Simulation summary

When Ti3VC4 (Cmmm) is calculated with DFT (r2SCAN), the enthalpy of formation is -0.87 eV per atom.
When BiAsTe3 (P21/m) is calculated with r²SCAN+rVV10, the enthalpy of formation is -0.08 eV per atom.
We ran r²SCAN+rVV10 on Cu2MgSiSeS3 (Cm) and found that its enthalpy of formation is -0.79 eV per atom.
We ran DFT (r2SCAN) on phoenicochroite (basic lead chromate) and found that its enthalpy of formation is -1.67 eV per atom. In experiments on it, the formation enthalpy is -1172 kJ/mol (298.15 K, acid solution calorimetry).
When DyZrSn (I4/mmm) is calculated with DFT (r2SCAN), the enthalpy of formation is -0.67 eV per atom.
When RbMoSbO6 (Ima2) is calculated with DFT (r2SCAN), the enthalpy of formation is -1.97 eV per atom.
When SmTaN2 (P63/mmc) is calculated with DFT (r2SCAN), the enthalpy of formation is -1.48 eV per atom.
We ran DFT (r2SCAN) on Ba2Au7In12 (P-6) and found that its enthalpy of formation is -0.44 eV per atom.
When MnFeCo2 (Fm-3m) is calculated with DFT (r2SCAN), the enthalpy of formation is -0.20 eV per atom.
When Ca2Cu2Ga (Immm) is calculated with DFT (r2SCAN), the enthalpy of formation is -0.30 eV per atom.
We ran r²SCAN+rVV10 on vanadium monotelluride (VTe) (P4/nmm) and found that its enthalpy of formation is -0.33 eV per atom.
When wurtzite MgS (P63mc) is calculated with DFT (r2SCAN), the enthalpy of formation is -1.66 eV per atom. Measurements on MgS (Fm-3m) find a formation enthalpy of -346 kJ/mol (298.15 K).
We ran DFT (r2SCAN) on yttrium calcium oxyborate (Ca4YO(BO3)3) (Cm) and found that its enthalpy of formation is -3.24 eV per atom.
When SrGe4O9 (P321) is calculated with DFT (r2SCAN), the enthalpy of formation is -2.08 eV per atom.
When Sn2Sb2Te4S (P-3m1) is calculated with hybrid DFT (HSE06), the enthalpy of formation is -0.20 eV per atom.
When Co2Ge (Pnma) is calculated with DFT (PBEsol), the enthalpy of formation is -0.21 eV per atom.
When CaMo6Se8 (R-3) is calculated with r²SCAN+rVV10, the enthalpy of formation is -0.83 eV per atom.
When TlTaSe3 (Pnma) is calculated with HSE06+D3, the enthalpy of formation is -0.71 eV per atom.
We ran DFT (r2SCAN) on τ-MnAl (P4/mmm) and found that its enthalpy of formation is -0.32 eV per atom. Measurements on MnAl (phase not stated) find a formation enthalpy of -43.4 kJ/mol.
When Y2PdSb2 (P-4m2) is calculated with r²SCAN+rVV10, the enthalpy of formation is -1.26 eV per atom.
When Rb2Mn3O4 (Ibam) is calculated with DFT (r2SCAN), the enthalpy of formation is -1.75 eV per atom.
When Ca2BiVO6 (Cmc21) is calculated with r²SCAN+U, the enthalpy of formation is -2.69 eV per atom.
When MgMnTe2 (P-4m2) is calculated with r²SCAN+rVV10, the enthalpy of formation is -0.78 eV per atom.
When KNd(CO3)2 (Pmn21) is calculated with PBE0, the enthalpy of formation is -2.23 eV per atom.